Computed values

CdGa4Bi4O in R3m; r2SCAN; density of states within about 0.2 eV of the Fermi level 0.086 states/eV per atom
TaIrRuAl in #160; MACE-MPA-0 (machine-learned potential); volume 14.8 Å³/atom
infinite-layer SrCuO2 in P4/mmm, +6.75% shear strain between [110] and [001]; SOGGA; lowest optical phonon at the zone centre (negative if imaginary) 133.3 cm⁻¹
TaPd2 in #139; HSE06; bulk modulus 227 GPa
CuAgB2S4 in #82, +1.2% biaxial strain parallel to (100); PET-OMat-S+D3(BJ) (machine-learned potential); lowest optical phonon at the zone centre (negative if imaginary) 56.64 cm⁻¹
half-Heusler TaRuSb; r2SCAN; lattice constant a 6.158 Å; density 11.49 g/cm³; mean distance to the nearest neighbour 2.666 Å; shortest distance from Ta to its first shell of neighbours 2.666 Å; longest distance from Ta to its first shell of neighbours 2.666 Å; vs experiment: a = 6.135 Å (experimental value quoted from Evers et al.)
ZnSnS3 in #148; HSE06+D3(BJ) (remark: without LO-TO splitting); highest zone-center phonon frequency 380 cm-1
Mg2Zn5Se7 in #160; PBEsol; formation energy -0.81 eV/atom
CuAl2 in #71; PBEsol; bulk modulus 106 GPa; vs experiment: CuAl2 (I4/mcm): bulk modulus 117 GPa (powder, equation of state fit)
Ga3Al2N2P3 in #119; PBEsol; lowest optical phonon at the zone centre (negative if imaginary) 81.01 cm⁻¹
Pd3In in Pmmn; AM05; density of states within about 0.2 eV of the Fermi level 0.417 states/eV per atom
Ni2SnSb in #187, +1.2% biaxial strain parallel to (0001); AM05; volume 16.8 Å³/atom
PbSn4SeTe4 in #107; N12; volume 31.7 Å³/atom
KNi2Se2 in #139; PBEsol; volume 19.2 Å³/atom; vs experiment: volume 20.49 Å³/atom (diffraction)
ZnHgTi2O6 in #146, uniaxial [0001] strain of -1.2%; r2SCAN; lowest optical phonon at the zone centre (negative if imaginary) 87.81 cm⁻¹; mean electronic relative permittivity 5.846; long-wavelength refractive index (mean over directions) 2.418; birefringence (extraordinary less ordinary index) -0.213
RuO2 in #136, +3% biaxial strain parallel to (110); r2SCAN; phonon-limited resistivity at 300 K 32.8 μΩ cm; vs experiment: unstrained RuO2 (P42/mnm): resistivity 50 μΩ cm
VMn2 in #139; HSE12+SOC (remark: without LO-TO splitting); highest zone-center phonon frequency 393 cm-1
Cs2TiF6 in #164, same cell size and shape as Cs2HfF6; revPBE0+SOC; calculated band gap 8.03 eV
CuInSb in #129, same cell size and shape as AuInSb; r2SCAN; density of states within about 0.2 eV of the Fermi level 0.465 states/eV per atom; Drude plasma energy (mean over directions) 7.018 eV; resistivity times mean free path, ρλ (mean over directions) 11.42 10⁻¹⁶ Ω m²; resistivity times mean free path, ρλ (in the basal plane) 10.59 10⁻¹⁶ Ω m²; resistivity times mean free path, ρλ (along c) 13.57 10⁻¹⁶ Ω m²
Ba2CuZn in #160, P = 4.5 GPa; HSE06; calculated band gap 0.00 eV
Ag2Al2STeSe2 in #5; DD-r2SCANH; calculated band gap 2.73 eV
Mg4SnS5 in #71; PBEsol; formation energy -1.24 eV/atom
Ba3Sr3P3ICl2 in #8, -2.4% biaxial strain parallel to (001); PET-OMat-S (machine-learned potential) (remark: without LO-TO splitting); highest zone-center phonon frequency 250 cm-1
Ga3Al3N2As4 in #156; MACE-MPA-0 (machine-learned potential); bulk modulus 77 GPa
PbGe3Se2Te2 in #8; SG4 (remark: doubtful: the gap is so narrow that the bands may be inverted); hole mass (harmonic mean over directions) 0.068 m_e
hcp Sc in P63/mmc; PBEsol; resistivity times mean free path, ρλ (along c) 5.048 10⁻¹⁶ Ω m²
Ir2Al3 in P-3m1; MACE-MPA-0 (machine-learned potential); lowest optical phonon at the zone centre (negative if imaginary) 127.8 cm⁻¹
PdPt5Ge3 in #38; AM05 (remark: doubtful: it includes the strain energy of another functional's geometry); energy of mixing from Pt2Ge and Pd2Ge in the P-62m structure -13.99 meV/atom
ScAlTa2O8 in #65; HSE06; lattice constant a 6.461 Å; lattice constant b 6.710 Å; lattice constant c 6.116 Å; density 7.037 g/cm³; mean distance to the nearest neighbour 1.956 Å
SnGe in #166, P = 1 GPa; HSE06; calculated band gap 0.00 eV
LaYO3 in R-3; PET-OMat-S+D3(BJ) (machine-learned potential); volume 15.9 Å³/atom
Zr2CuAl in #139; TM; density of states within about 0.2 eV of the Fermi level 0.650 states/eV per atom; mean Fermi velocity 3.373 10⁵ m/s